## HfZrGe2O8 in C222, no. 21
SevenNet-0 (machine-learned potential) results
remark: without LO-TO splitting
highest Γ-point phonon frequency: 838 1/cm

## MgZn3O4 in P3m1, no. 156, uniaxially strained by -3% along [0001]
DFT (PBE) results
remark: without LO-TO splitting
highest Γ-point phonon frequency: 569 1/cm

## In4P3As in Cm
DFT (PBEsol) results
remark: without LO-TO splitting
highest Γ-point phonon frequency: 324 1/cm

## HfTe2 in P-3m1, no. 164, under biaxial strain of +2% in the (0001) plane
r2SCAN+rVV10 results
remark: without LO-TO splitting
highest Γ-point phonon frequency: 174 1/cm

## FeCoCu in P3m1, no. 156
MACE-MPA-0 (machine-learned potential) results
remark: without LO-TO splitting
highest Γ-point phonon frequency: 224 1/cm

## LaAuO2 in R-3m, no. 166
PET-OMAD-S (machine-learned potential) results
remark: without LO-TO splitting
highest Γ-point phonon frequency: 615 1/cm

## ZnSnSb2 in I-42d, at 1 GPa
DFT (PBEsol) results
remark: without LO-TO splitting
highest Γ-point phonon frequency: 210 1/cm

## HgZn2SeTe2 in P3m1, no. 156, under biaxial strain of -3.6% in the (0001) plane
DFT (PBEsol) results
remark: without LO-TO splitting
highest Γ-point phonon frequency: 222 1/cm

## Ge2HfSnO6 in P4/mmm, no. 123
DFT (PBE) results
remark: without LO-TO splitting
highest Γ-point phonon frequency: 791 1/cm

## Ca2Ti2MnO8 in C2/m, no. 12, under biaxial strain of +2% in the (001) plane
DFT (PBEsol) results
remark: without LO-TO splitting
highest Γ-point phonon frequency: 660 1/cm

## half-Heusler TiCoSb in F-43m, at 4 GPa
LDA+U+SOC results
remark: without LO-TO splitting
highest Γ-point phonon frequency: 278 1/cm
measured: TiCoSb (half-Heusler, F-43m) at ambient pressure: highest zone-centre phonon 264 cm⁻¹ (300 K, Raman spectroscopy)

## HfTa4C5 in R-3m
DFT (PBEsol) results
remark: without LO-TO splitting
highest Γ-point phonon frequency: 687 1/cm